## TaPtS₂Se₂ (Pm, No. 6)
OFR2 results
remark: doubtful: it includes the strain energy of another functional's geometry
formation energy: -0.6 eV per atom

## AgGaSe2 (P42/m)
LAK results
formation energy: -0.5 eV per atom
expt.: AgGaSe2 (I-42d): formation enthalpy = -239.4 kJ/mol (298 K, EMF)

## SrLi2O2 (I41/amd)
LDA results
remark: doubtful: it includes the strain energy of another functional's geometry
formation energy: -2.3 eV per atom

## magnesium cadmium zinc sulfide (Mg₂Cd₃ZnS₆) (P2/m, No. 10)
BLYP results
remark: doubtful: it includes the strain energy of another functional's geometry
formation energy: -0.8 eV per atom

## intermetallic NiAgCu₅ (R3m, No. 160)
PET-OMat-S (machine-learned potential) results
formation energy: 0.1 eV per atom

## Hf₃Ru₃GeSi₂ (P-62m, No. 189)
SevenNet-0 (machine-learned potential) results
formation energy: -0.9 eV per atom

## intermetallic LaCu₃Al₂ (P6/mmm, No. 191)
PBEsol+SOC results
remark: doubtful: it includes the strain energy of another functional's geometry
formation energy: -0.3 eV per atom

## Ca₃Sn₂GeF₁₈ (R32, No. 155)
r2SCAN results
formation energy: -3.3 eV per atom

## Hf₄Ge₃Sn (Cmm2, No. 35)
LAK results
remark: doubtful: it includes the strain energy of another functional's geometry
formation energy: -0.2 eV per atom

## intermetallic RhCo₆Pd (P-6m2, No. 187)
PET-OMat-S (machine-learned potential) results
formation energy: 0.0 eV per atom

## Nb6GaSn (Pm-3)
PET-MAD-S 1.6 (machine-learned potential) results
formation energy: -0.2 eV per atom

## indium copper sulfide (InCuS₂) (R-3m, No. 166)
mBEEF results
remark: doubtful: it includes the strain energy of another functional's geometry
formation energy: -0.5 eV per atom
expt.: InCuS2 (I-42d): formation enthalpy = -222 kJ/mol, or -0.574 eV per atom (give or take 0.034, from 902 to 1,110 K, by Knudsen-cell mass spectrometry)

## intermetallic Co₂Pt₄AuNi (P4mm, No. 99)
PBEsol results
formation energy: 0.0 eV per atom

## intermetallic Ta₃Mo₅ (P4/mmm, No. 123)
SG4 results
formation energy: -0.2 eV per atom

## Ti₂TaNbNi₂Al₁₀ (I4/mmm, No. 139)
LDA results
remark: doubtful: it includes the strain energy of another functional's geometry
formation energy: -0.3 eV per atom

## TaW₃S₅Te₃ (Pm, No. 6)
MS-B86bl results
remark: doubtful: it includes the strain energy of another functional's geometry
formation energy: -0.5 eV per atom